Benchmark for (NH4)2SO3·H2O (P21/c)

### Density
| source | value | notes |
|---|---|---|
| r2SCAN+rVV10 | 1.47 g/cm³ | calculated |
| lab | 1.41 g/cm³ | monoclinic, 298 K |
| lab | 1.428 g/cm³ | single crystal |

### Volume
| source | value | notes |
|---|---|---|
| r2SCAN+rVV10 | 8.91 Å³/atom | calculated |
| lab | 9.20 Å³/atom | diffraction |

### Formation energy
| source | value | notes |
|---|---|---|
| r2SCAN+rVV10 | -0.826 eV/atom | calculated |
| lab | -284.22 kcal/mol for (NH4)2SO3(H2O), or -0.725 eV/atom | formation enthalpy, 298 K |
| lab | -1185 kJ/mol for (NH4)2SO3(H2O), or -0.7225 eV/atom | formation enthalpy, monoclinic, 298 K |